rev-vdW-DF2 gives a 6-atom Bi cluster on the bare α-Al₂O₃(0001) surface (lowest form found, unreacted with the surface) (remark: the same calculation in r2SCAN+rVV10 missed its lab check) an energy per atom to break the cluster up completely into isolated adatoms on the surface of 1.40 eV, an energy cost of splitting off one atom as an isolated adatom of 1.77 eV, an average energy per atom needed to remove all atoms of the cluster from the surface to vacuum as free atoms of 2.50 eV, a ΔE of fission into supported clusters of size 4 and 2 of 0.74 eV and a ΔE of fission into supported clusters of size 3 and 3 of 1.02 eV.

transition-state theory on rev-vdW-DF2//r2SCAN+rVV10 gives the reaction [C4H7O]* + MoF6 → F* + [C4H7O]MoF5* at a full inhibitor layer of butanal (bound by butanal → C4H7O* + ½ H2; 5.6 per nm²), less one molecule per cell, on clean (100) surface of TiN (1.78 nm² cell, gas at 10 Pa) (remark: not checked against measurements; a lower path may exist; from a constrained structure, not a true saddle; the top may be a constrained point on the way into the layer; with estimated vibrations) a base-10 logarithm of the unimolecular rate constant from the adsorbed state in s⁻¹ at 400 °C of 1.0.

r2SCAN on r2SCAN+rVV10 geometries predicts that 2H-WSe₂ (P63/mmc) substitutionally doped with niobium to 6.7×10²⁰ cm⁻³ (4.17% of the tungsten sites) (bulk layered crystal, periodic array of neutral dopants, at the undoped r2SCAN+rVV10 lattice, no spin-orbit coupling) (remark: not checked against measurements) has a Fermi level depth below the valence band maximum (undoped host, rigid-band approximation, same hole concentration) of 0.294 eV and a D(E_F) for rigid bands of the pure host at matched hole density of 5.3e+21 per eV per cm³.

TASK on r2SCAN geometries gives SiGe (F-43m) with In on 3.12% of the Ge sites (7.3×10²⁰ cm⁻³) (ordered alloy, periodic array of neutral dopants, at the undoped r2SCAN lattice, no spin-orbit coupling) (remark: not checked against measurements) a L-valley energy relative to the conduction band minimum in the undoped host of 0.541 eV and a L-valley energy shift with respect to the CB edge due to doping of 0.018 eV.

PBE0-D3(BJ)//ωB97X-D3(BJ) gives the gas-phase DI channel e⁻ + WF₄Cl → 2e⁻ + WF₃Cl⁺ + F (remark: not checked against measurements) a thermochemical threshold at 0 K of 13.25 eV.

ωB97M-V/SMD//B3LYP-D4 with no outer waters gives the aqueous conversion of [Pb(C2H7NO)(H2O)4]²⁺ (distorted pentagonal pyramidal, singlet, ligand bound by 1 alcohol OH and 1 amine N, protonated at coordinated alcohol O) to [Pb(C2H7NO)(H2O)3]²⁺ (square pyramidal, singlet, ligand bound by 1 alcohol OH and 1 amine N, protonated at coordinated alcohol O) (balanced by liquid water; ligand, in any protonation state: ethanolamine) (remark: not checked against measurements) a ΔG° at 25 °C of -2.0 kJ mol⁻¹.

r2SCAN+rVV10 gives the removal of one surface atom as MoF3(g) on Mo(110) precovered with 0.5 ML O in threefold hollow sites (2×1), with 10.7 F/nm² then adsorbed (1.12 nm² cell) (remark: not checked against measurements; a rebuilt layer, which a real surface needn't reach; an upper bound) a ΔE_removal at the most favorable site found, with any ligands drawn from the surface of 2.53 eV.

r2SCAN predicts that vacancy-assisted Na migration in Ti₅Si₃ (P6₃/mcm) (on Ti's site, paired with a vacancy of Ti) has a transition-state sodium magnetic moment of 0.0 μ_B, a relaxation volume ΔV_rel at the transition state of 8.8 Å³, a closest Na-Si contact in the saddle-point configuration of 2.60 Å and a closest Na-Ti contact in the saddle-point configuration of 2.71 Å.

r2SCAN+rVV10 predicts that CaSnO₃ ilmenite (stress-free) (remark: not checked against measurements; the ilmenite-type cell's phonons weren't tested) has an energy difference ΔE relative to the perovskite structure of 112.9 meV per formula unit.

PBE0-D3(BJ)//ωB97X-D3(BJ) predicts that the gas-phase dissociative ionization e⁻ + GaMe2(AsH3) → GaMe(AsH3) + CH3⁺ + 2 e⁻ (remark: not checked against measurements) has a thermochemical threshold at 0 K of 11.58 eV.

ωB97X-D3(BJ) predicts that the transition state of the gas-phase ligand exchange MoCp2Cl2 + AlH3 → MoHCp2Cl + AlH2Cl (singlet path) has a length of the Mo-Cl bond being cleaved of 3.17 Å, a Mo-Cl Mayer bond order (breaking bond) of 0.26, a length of the Al-H bond being cleaved of 1.63 Å, an Al-H Mayer bond order (breaking bond) of 0.67, a Mo···H separation in the nascent bond of 2.40 Å and a forming-bond Mo-H Mayer BO of 0.25.

rev-vdW-DF2 on r2SCAN+rVV10 geometries gives one Bi atom on free-standing graphene with a six-atom hole (one ring) whose 6 rim atoms each carry one F (remark: the same calculation in r2SCAN+rVV10 missed its lab check; the highest hop lies on one face, not in the crossing) a saddle-point energy for permeation relative to the free atom of 1.05 eV and an energy of the penetration transition state referenced to the adatom on the pristine sheet of 1.24 eV.

B2GP-PLYP-D3(BJ)//ωB97X-D3(BJ) predicts that the gas-phase dissociative ionization e⁻ + PH2(NHtBu) → PH(NHtBu) + H⁺ + 2 e⁻ (remark: not checked against measurements) has a thermochemical threshold at 0 K of 16.66 eV.

scalar-relativistic Hartree-Fock gives an isolated neutral Cl–Se atom pair (lowest electronic state found, relative to the separate atoms) (remark: not checked against measurements) a potential energy of interaction with the atoms 0.5 Å apart of 1145.1 eV, a potential energy of interaction with the atoms 0.6 Å apart of 630.3 eV, a potential energy of interaction with the atoms 0.7 Å apart of 377.2 eV, a potential energy of interaction with the atoms 0.8 Å apart of 242.3 eV, a potential energy of interaction with the atoms 0.9 Å apart of 161.4 eV and a potential energy of interaction with the atoms 1 Å apart of 107.9 eV.

HSE06 on r2SCAN geometries gives an H atom (neighbours In at 1.93 Å (which has 4 O), In at 2.05 Å (5 O); nearest O at 2.58 and 2.70 Å) at an O vacancy holding two H (charge 0; as two H on metals; the missing O was bonded to 2 In and 2 Zn; nearest metals In at 2.2 Å, In at 2.2 Å, Zn at 2.6 Å, Zn at 3.1 Å and In at 3.7 Å) in amorphous In-Ga-Zn oxide (In:Ga:Zn = 2:1:2) (remark: such values missed their lab check, which had only other elements; a learned potential made the glass) a NQCC C_Q for ²H of -0.028 MHz and an electric-field-gradient (EFG) asymmetry η of 0.60.

LAK with a full core hole on r2SCAN geometries gives an O atom (neighbours In at 2.07 Å (which has 5 O), In at 2.12 Å (5 O), In at 2.16 Å (5 O); 2.6 Å from the defect) at an O vacancy (charge +2; the missing O was bonded to 3 In and 1 Zn; nearest metals Zn at 2.3 Å, In at 2.3 Å, In at 2.4 Å, In at 2.7 Å and Zn at 3.1 Å) in amorphous phase of In-Ga-Zn-O with 10:1:1 cation stoichiometry (1 eV broadening, energy scale calibrated to ZnO's measured peak) (remark: such values missed their lab check; a learned potential made the glass) an onset energy of the oxygen K-edge NEXAFS spectrum at the 0.25 Mb level of 530.55 eV, a normalized first moment of the O K-edge XAS spectrum over 528–548 eV of 538.46 eV, an E_peak (O K-edge XAS, peak 1 of 2) of 532.1 eV and an O K-edge XAS peak position (peak 2 of 2) of 539.4 eV.

r2SCAN predicts that a C–Si defect pair (C_O–Si_Hf) in HfZrO₄ (Pc) (polar orthorhombic phase, Hf and Zr in alternate (001) planes, charge +4, at a 4-fold site of O, C1 symmetry, atom: the defect's Si, with 4 O, 1 C and 1 Zr as neighbours) has an Einstein wavenumber ν̃_E in the stiffest direction with the remaining atoms held fixed of 676 cm^-1, a ν̃_E (intermediate-stiffness axis, all other atoms fixed) of 624 cm^-1 and a ν̃_E (softest axis, all other atoms fixed) of 445 cm^-1.

RPBE//rev-vdW-DF2 predicts that an adlayer of dmbd on Ru/Si-terminated CsCl-type RuSi(110) (1.7 nm² cell, dmbd: 2,3-dimethylbutadiene) (remark: not checked against measurements) has an average chemisorption or physisorption energy per adsorbate at 0.6 per nm², negative if bound of 0.10 eV, an average chemisorption or physisorption energy per adsorbate at 1.2 per nm², negative if bound of 0.24 eV, an average chemisorption or physisorption energy per adsorbate at 1.8 per nm², negative if bound of 0.42 eV and an average chemisorption or physisorption energy per adsorbate at 2.4 per nm², negative if bound of 0.66 eV.

HISS predicts that Si dangling bond back-bonded to two Si and one O near the SiO₂/Si(001) interface (1.2 Å into the Si from interface 1, total charge +1, reaction: Si-H → H in one of that atom's back bonds) (remark: one path at one site in one model; the same calculation in HSE06 missed its lab check) has a back-reaction barrier, E_b,rev of 0.09 eV.

r2SCAN predicts that P on Si's site next to interstitial O in alpha-quartz SiO2 (P3221) (in its lowest form at each charge) (remark: not checked against measurements) has a transition level ε(+/0) measured from the VBM of 1.75 eV, a linear pressure coefficient of ε(+1/0) − E_VBM of 0 meV/GPa and a d[E_C − ε(+1/0)]/dP of 93 meV/GPa.

RPBE at r2SCAN's lattice predicts that Mg on Si's site in β-Si3N4 (P63/m) (charge -2, Cs symmetry) has an average Mg–N bond length over 4 bonds to the defect Mg of 1.937 Å.

rev-vdW-DF2 gives HCOOH/H(1 ML, fcc)/Co(0001) (coverage 1.19 per nm², intact) (remark: not checked against measurements; at best metastable, as a reacted form is lower in r2SCAN+rVV10) an adsorption energy (negative if bound) of -0.22 eV.

HSE06-D3//r2SCAN+rVV10 predicts that HNEtMe adsorbed on Si(100)-(2×1), with one H on each dimer atom (coverage 0.85 per nm², intact) (remark: not checked against measurements) has an adsorption energy (negative if bound) of -0.37 eV.

ωB97M-V/C-PCM//B3LYP-D4 predicts that the reaction in which H₂PO₄⁻ helps water split the Si–N bond of the silicon nitride model fragment Si(NHSiH₃)₂F-NHSiH₃ in an aqueous medium (3 further explicit waters, etchant at 1 mol/L, associative path) (remark: this method missed its lab check; the change with temperature is unreliable; ωB97M-V's Si-N barriers are far below those from measured etch rates) has a log10 of the Eyring rate constant per bond (s⁻¹) at 80 °C and 1 M etchant of 3.6 and a log10 of the Eyring rate constant per bond (s⁻¹) at 160 °C and 1 M etchant of 3.2.

Experimentally, Re2N (P63/mmc) has a = 2.844, c = 9.796 Å. r2SCAN gives Re₂N (P6₃/mmc) an a-axis length of 2.839 Å and a c of 9.809 Å.

PBEsol on rescaled r2SCAN geometries predicts that an unsupported (100) film with a thickness of 0.92 nm, made of ZrN (Fm-3m) (4 atomic layers, 300 K, current along [001]) (remark: not checked against measurements) has a ballistic conductance per unit width for a Fermi level shift of -0.2 eV of 10.0 G₀/nm, a ballistic conductance per unit width for a Fermi level shift of -0.1 eV of 11.0 G₀/nm, a ballistic conductance per unit width for a Fermi level shift of +0.1 eV of 11.9 G₀/nm and a ballistic conductance per unit width for a Fermi level shift of +0.2 eV of 12.5 G₀/nm.

RPBE ΔSCF on r2SCAN+rVV10 geometries predicts that an N atom (bonded to 2 C and Si, and to Ru of the surface) of intact adsorbed SiH3(NMe2) on bare RuAl (110) substrate (coverage 1.00 per nm²) (remark: its lab check passed, but had no case like this; at best metastable, as a reacted form is lower) has a N 1s binding energy (referenced to the Fermi level, calibrated to one measured line) of 399.56 eV.

r2SCAN+rVV10 + SOC gives Mo adatom on free-standing monolayer h-BN (remark: such values missed their lab check) a transition level ε(+/0) measured from the VBM of 0.98 eV and a defect level ε(+1/0) with respect to the vacuum level of -5.06 eV.

r2SCAN+rVV10 predicts that the reaction MoF6 → MoF5* + F* at a full inhibitor layer of aniline (bound by aniline → C6H6N* + ½ H2; 2.0 per nm²) on bare W(110) surface (1.48 nm² cell) (remark: an unconfirmed saddle) has a reacting Mo-F distance at the transition state of 2.62 Å and a reacting F-W distance at the transition state of 2.12 Å.

ωB97X-D3(BJ) gives gaseous RhHCl2⁻ (doublet, anion of: dichlorohydridorhodium) a net Hirshfeld charge on the Rh atom of 0.04 e, a net Hirshfeld charge on the H atom of -0.09 e, a partial charge per Cl atom (Hirshfeld) of -0.47 e, an integrated spin density on the Rh atom (Hirshfeld partitioning) of 0.91, an integrated spin density on the H atom (Hirshfeld partitioning) of -0.02 and a per-atom Cl Hirshfeld spin population of 0.06.

r2SCAN-D4//ωB97X-D3(BJ) gives the gas-phase ion-pair formation e⁻ + CoH(chd) → Co(chd)⁺ + H⁻ + e⁻ (chd: 1,3-cyclohexadiene) (remark: not checked against measurements) a thermochemical threshold at 0 K of 8.47 eV.

Measurements on Ru (hcp, P63/mmc) find a work function of 4.71 eV (298 K). PBEsol gives the (4-1-30) face of Ru (P6₃/mmc) (unreconstructed, terrace ending in a close pair of planes, vicinal to (10-10), lowest-energy edge termination in PBEsol, whose least coordinated atom is Ru with 7 neighbours) (remark: not checked against measurements) a work function Φ of 4.7 eV.